Calculated properties

crystal & experiment & theory & atomic volume [Å^3/atom] \\
\hline
NaCl-type SnSe & volume 27.27 Å³/atom (diffraction) & r2SCAN meta-GGA & 27.2 \\